Computed values

## WTiO4 (Cmmm), +1% uniaxial strain along [010]
DFT-PBEsol results
density of states within about 0.2 eV of the Fermi energy: 0.581 states/eV per atom
strain energy Es: 1.270 meV per atom
uniaxial stress (tension positive): 4.215 GPa

## Ta3NbC4 (Pm-3m), +2.4% biaxial strain in the (001) plane, other dimensions held
DFT-PBE results
remark: without LO-TO splitting
highest phonon wavenumber at q = 0 (without LO–TO splitting): 597 cm-1

## NbSnO4 (niobium tin oxide) (Cmmm), 3 GPa
r2SCAN+rVV10 results
calculated energy band gap: 0.0 eV

## YAlO3 (R-3c)
DFT-PBEsol results
ΔE relative to R32: -221.4 meV per atom

## R-manganese dioxide, (001) plane strained biaxially by +1.5%
DFT-PBE results
calculated smallest valence-to-conduction band gap at the same k-point: 0.821 eV
measured: unstrained MnO2 (P42/mnm): band gap 0.26 eV (powder)

## CdZnTe2 (P3m1), +1% biaxial strain in the (0001) plane
DFT-r2SCAN results
effective mass of electrons: 0.11 m_0

## CuAu-I ordered InGaAs2 (P-4m2)
DFT-PBEsol results
cell volume per atom: 25 Å³ per atom

## Cu8O2SeS (F-43m), -1% biaxial strain in the (001) plane
PET-OMat-S (machine-learned potential) results
strain energy Es: -0.386 meV per atom
avg. in-plane stress (+ = tension): 0.213 GPa

## WVC2 (tungsten vanadium carbide) (Pmm2)
DFT-PBE results
enthalpy of formation: -0.1 eV atom⁻¹

## B3 magnesium sulphide, ε_[111] = +1.5%, uniaxial
PBE+D3(BJ) results
cell volume per atom: 22 Å³ per atom
measured: unstrained MgS (Fm-3m): volume 17.61 Å³/atom (diffraction)

## ScCl3 (R-3), +4.5% biaxial strain in the (0001) plane
HSE06+D3(BJ) results
calculated energy band gap: 5.1 eV

## Sr3SiS (P3m1), at 2 GPa
DFT-r2SCAN results
cell volume per atom: 31 Å³ per atom

## silicon dioxide (SiO2) (P6222), ε_[0001] = +1%, uniaxial
DFT-r2SCAN results
cell volume per atom: 14 Å³ per atom
measured: unstrained SiO2 (P6222): volume 13.23 Å³/atom (diffraction)

## Cs3ZnBr5 (cesium zinc bromide) (I4/mcm), (001) plane strained biaxially by -4.5%
DFT-PBEsol results
strain energy Es: 8.289 meV per atom
avg. in-plane stress (+ = tension): -0.812 GPa

## LiBiCl4, sheet
DFT-PBEsol results
E_vac − E_VBM: 7.4 eV

## cubic titanium monocarbide
DFT-PBE results
total DOS at the Fermi energy: 0.153 states/eV per atom
Fermi velocity averaged over the Fermi surface: 5.721 10⁵ m/s

## NaCuCl2 (sodium copper chloride) (R-3m), in the unit cell of NaCuBr2
r2SCAN+rVV10 results
calculated smallest valence-to-conduction band gap at the same k-point: 1.483 eV

## Si4C3Ge (Cm), +3.6% shear strain between [100] and [010]
DFT-PBE results
density of states within about 0.2 eV of the Fermi energy: 0.139 states/eV per atom
strain energy Es: 5.006 meV per atom
shear stress τ: 3.418 GPa

## AlN (Fm-3m), +2.4% shear strain between [001] and [110]
PBE+D3(BJ) results
calculated smallest valence-to-conduction band gap at the same k-point: 5.471 eV
measured: AlN (F-43m): smallest direct gap 5.93 eV (film, spectroscopic ellipsometry)

## δ′-niobium mononitride (P63/mmc)
DFT-PBE results
density of states within about 0.2 eV of the Fermi energy: 0.203 states/eV per atom

## Sc3Al2InN6 (scandium aluminum indium nitride) (P-1), P-1 chemical order, 43% hetero-pairs
WC results
remark: doubtful: it includes the strain energy of another functional's geometry
enthalpy of formation: -1.3 eV atom⁻¹

## silicon carbide (SiC) (P-6m2)
DFT-PBE results
density of states within about 0.2 eV of the Fermi energy: 0.290 states/eV per atom
Fermi velocity averaged over the Fermi surface: 10.67 10⁵ m/s

## IrCoNi2Si4 (iridium cobalt nickel silicide) (Pm)
SevenNet-0 (machine-learned potential) results
minimum optical phonon frequency ω_min at the Γ point (imaginary modes negative): 105.2 cm-1

## InAlO3 (indium aluminum oxide) (R32)
DFT-r2SCAN results
calculated energy band gap: 3.0 eV